Simulation summary

1. PdAgO2 (palladium silver oxide) (P2/m): r2SCAN-L volume 13.4 Å³ per atom
2. Ba2ZrTaO6 (Fm-3m): MACE-MPA-0 (machine-learned potential) volume 14.8 Å³ per atom
3. Ti3Ir2NiSi3 (titanium iridium nickel silicide) (P-62m): MACE-MPA-0 (machine-learned potential) volume 14.0 Å³ per atom
4. cubic spinel zinc gallate: DFT (r2SCAN) volume 10.4 Å³ per atom
5. SiS (Cmc21): rVV10 volume 22.3 Å³ per atom
6. La2Ru2Al intermetallic (C2/c): DFT (r2SCAN) volume 22.3 Å³ per atom
7. Sc2In2S (scandium indium sulfide) (R-3m): DFT (r2SCAN) volume 22.6 Å³ per atom
8. AsPd2Se (P21/c): DFT (r2SCAN) volume 18.2 Å³ per atom
9. FeIrMnGa intermetallic (F-43m): OFR2 volume 13.0 Å³ per atom
10. La2Fe2Al2C (lanthanum iron aluminum carbide) (C2/m): DFT (r2SCAN) volume 19.1 Å³ per atom
11. N3PZn2 (Cmc21): hybrid DFT (HSE06) volume 10.5 Å³ per atom
12. As2BaMnO8 (C2/m): DFT (PBEsol) (remark: not the ground state) volume 13.8 Å³ per atom
13. RbPS3 (Immm): DFT (PBEsol) volume 27.1 Å³ per atom
14. Ba4Br4Ge (P-1): PET-OMAD-S (machine-learned potential) volume 42.6 Å³ per atom
15. K2SrCdBi2 intermetallic (P-4m2): DFT (PBEsol) volume 37.4 Å³ per atom
16. Pb8Se5STe2 (F222): DFT (PBEsol) volume 29.3 Å³ per atom
17. Ti6MoCu intermetallic (I4/mmm): MACE-MPA-0 (machine-learned potential) volume 15.9 Å³ per atom
18. CsNa2TaSe4 (I-42m): DFT (PBEsol) volume 32.3 Å³ per atom
19. ThNpO2Se2 (Imma): MACE-MPA-0 (machine-learned potential) volume 18.5 Å³ per atom
20. La3Ag2 intermetallic (Fmmm): r2SCAN+D3(BJ)-ATM volume 28.8 Å³ per atom
21. HfCu2 intermetallic (I4/mmm): DFT (PBEsol) volume 14.7 Å³ per atom
22. rock-salt VN (Fm-3m): optPBE-vdW volume 8.8 Å³ per atom; vs experiment: volume 8.79 Å³/atom (diffraction)
23. Ag4AlCu4Ga3Ti4 (P-43m): DFT (PBEsol) volume 14.6 Å³ per atom
24. La3CBi (Pm-3m): DFT (r2SCAN) volume 28.5 Å³ per atom